At the DFT (r2SCAN) level, PaNi3 (P63/mmc) shows an electron group velocity at the Fermi surface of 4.26 10⁵ m/s.
According to r2SCAN+rVV10, (H3O)NO3 (R3) has an atomic volume of 8.8 Å³/atom. As measured, (H3O)NO3 (Pna21) has a volume of 9.20 Å³/atom (diffraction).
At the r2SCAN with the gap of HSE06, with independent particles level, Gd2Y2O4TeF2 (I4/mmm) shows a thin-film extinction coefficient (k) at λ = 193 nm of 1.16 and a film refractive index at 193 nm of 2.18.
According to DFT (r2SCAN), CaZnGaSi5As2 (P-3m1) (temperature: 300) has a c-axis κ_lat at room temperature from first-principles Boltzmann transport (r²SCAN) of 3.02 W/m·K.
According to PBEsol, with the gap widened to HSE06's, ordered In0.25Ga0.75N (P63mc) has an ion-clamped dielectric constant (Eg increased to the HSE06 value) of 5.7 and a static dielectric constant ε0 with a scissor correction to the HSE06 gap of 10.7.
According to DFT (r2SCAN), the (011) surface of LiNbO2F2 (P21) has a surface energy γ of 0.62 J/m^2.
According to r2SCAN+U, the (101) surface of NaAg3Bi2Ni4V6O24 (I212121) has a surface energy γ of 0.89 J/m^2.
According to DFT (r2SCAN), La2YSi6N11 (P4bm) has a net spin moment of 0.00 μ_B/atom.
According to DFT (r2SCAN), FeCoB2 (I-4m2) has an incompressibility of 287 GPa.
According to DFT (r2SCAN), LaMo6Se8 (R-3) (remark: the magnetic order is undecided) has a highest magnetic moment on any atom of 0.06 μ_B, a saturation magnetisation μ_0M_s of 0.03 T, a magnitude of the spin polarization at the Fermi level of 14 % and an energy of the lowest non-ferromagnetic order relative to the ferromagnetic state of 1 meV per magnetic atom.
According to hybrid DFT (HSE06), TlCa2I5 (Cmcm) has a calculated lowest direct bandgap of 4.54 eV, a calculated fundamental gap including spin–orbit effects of 3.75 eV, a calculated density of 4.49 g/cm3 and a formation energy ΔEcp relative to the most competing phases of 13 meV/atom.
At the DFT (r2SCAN) level, TlW2SbO8 (P-1) shows a calculated density of 7.26 g/cm3, a formation energy ΔEcp relative to the most competing phases of 37 meV/atom and an atomization energy per atom of 5.56 eV per atom.
According to DFT (r2SCAN), the (111) surface of Hg2WO4 (P21/c) has a surface energy γ of 0.22 J/m^2.
At the r2SCAN+rVV10 level, the (001) surface of CaZnNI (Pbca) (remark: perhaps lowered by a distortion) shows a surface energy γ of 0.62 J/m^2.
According to hybrid DFT (HSE06), layered hexagonal MgMoN2 has a calculated lowest direct bandgap of 2.44 eV, a calculated density of 6.48 g/cm3 and a formation energy ΔEcp relative to the most competing phases of -234 meV/atom.
At the DFT-PBEsol level, Ni2AsS (P-6m2) shows an E_f of -0.34 eV per atom.
According to DFT (r2SCAN), double perovskite Ba2ScNbO6 (Fm-3m) has an E_f of -3.42 eV per atom.
At the HSEsol level, Mg3Te2Se (Cc) (remark: without LO-TO splitting) shows a highest-frequency Γ mode without LO–TO splitting of 293 cm⁻¹.
According to r2SCAN+rVV10, at 300 K with vibrations, cubic Na3Bi has an equilibrium volume at room temperature (r2SCAN + phonons) of 28.18 Å³/atom.
According to r2SCAN+U, SrW2O6 (C2/m) has a Λ50 (r2SCAN+U phonon BTE, 300 K) of 22.3 nm, a four-phonon scattering fraction for heat-carrying modes at room temperature from the Boltzmann transport equation with r2SCAN+U of 6.3 % and a fraction of bulk lattice thermal conductivity retained at a grain size of 50 nm (300 K, r2SCAN+U) of 65 %.
According to DFT (r2SCAN), the (100) surface of TaNiB2 (Pnma) (spin-unpolarized) has a WF of 4.33 eV.
According to hybrid DFT (HSE06), TaPtAl (F-43m) (temperature: 300) has a lattice thermal conductivity along the most conductive direction at room temperature from the Boltzmann transport equation with HSE06 of 62.39 W/m·K, an average isotopically pure lattice thermal conductivity at room temperature (BTE, HSE06) of 63.35 W/m·K, a Γ_4ph/Γ_total of heat-carrying modes (300 K, BTE, HSE06) of 6.4 %, a cutoff MFP giving half of the total lattice thermal conductivity at room temperature by the BTE with the HSE06 hybrid functional of 168.1 nm, an a-axis lattice thermal conductivity at room temperature (BTE, HSE06) of 62.39 W/m·K and a lattice thermal conductivity along the b axis at room temperature from the Boltzmann transport equation with HSE06 of 62.39 W/m·K.
At the r2SCAN with independent particles and HSE06's gap, at long wavelengths level, LiGaWMo2O8 (Cmc21) (gap: HSE06, wavelength: 633, thickness: 500) shows a long-wavelength refractive index (IPA) of 2.58 and a long-wavelength birefringence in the independent-particle approximation of 0.621.
At the hybrid DFT (HSE06) level, LiNbTeSe (P63mc) shows a calculated lowest direct bandgap of 1.44 eV.
At the PBE0 level, KScTi2O6 (R-3) shows a calculated lowest direct bandgap of 6.05 eV, a calculated density of 2.99 g/cm3 and a formation energy ΔEcp relative to the most competing phases of 35 meV/atom.
At the DFT (r2SCAN) level, Hf3CN (R3m) shows a calculated density of 13.01 g/cm3, a formation energy ΔEcp relative to the most competing phases of 19 meV/atom, an atomization energy per atom of 7.61 eV per atom and a total DOS at the Fermi energy of 0.61 per eV per atom.
According to r2SCAN+rVV10, CsYMnS3 (Cmcm) has a net spin moment of 0.00 μ_B/atom.
According to DFT (r2SCAN), the (10-12) surface of Cr2B5 (P-3m1) has a surface energy γ of 2.56 J/m^2.
According to r2SCAN, harmonic, MgBeSi2N4 (Pmn21) has a lowest optical phonon frequency ω_opt(Γ) in r2SCAN (< 0 if imaginary) of 247 cm⁻¹, a max. phonon frequency at q = 0 (r2SCAN, without NAC) of 912 cm⁻¹, a lowest cell-doubling phonon frequency calculated with r²SCAN (doubled primitive cell, imaginary modes negative) of 124 cm⁻¹, a largest imaginary phonon frequency (r2SCAN, given as negative, 0 if none) of 0 cm⁻¹, a phonon cutoff frequency from r2SCAN of 1050 cm⁻¹ and an average phonon frequency (r2SCAN) of 577 cm⁻¹.
At the hybrid DFT (HSE06) level, C (Immm) shows a calculated lowest direct bandgap of 1.55 eV. In the lab, C (diamond, Fd-3m) shows a smallest direct gap of 7.3 eV (Γ25'v to Γ15c).
At the HISS level, Sr3NdF9 (P4mm) (remark: 4f levels left out) shows a band gap calculated with HISS of 8.47 eV and a calculated HISS minimum direct gap minus fundamental gap of 0.07 eV.
At the DFT (r2SCAN) level, Os2VSi (Fm-3m) shows a shear elastic modulus of 158 GPa and a Young's modulus E of 406 GPa.